We ran PBE0@PBE on the (110) surface of InGaN2 (space group I-42d) (5.1 Å film) and found that its calculated Eg is 2.18 eV. Experimentally, In0.5Ga0.5N (alloy, wurtzite, P63mc) has a band gap of 1.75 eV (film, 295 K, optical absorption).
When CsCl-type ZnTi is calculated with revTPSS, the calculated Eg is 0.00 eV.
We ran HSE06@PBE on cubic cesium lead chloride and found that its calculated Eg is 2.53 eV.
When a (100)-oriented polar orthorhombic hafnium oxide surface (space group Pca21, orthorhombic) (7.9 Å film) is calculated with HSE03 (remark: doubtful: the cells may differ in a second way, such as a distortion that only some of them made, so their differences needn't come from the stated change), the calculated Eg is 5.29 eV. Experiment gives bulk HfO2 (phase not stated) a band gap of 5.68 eV.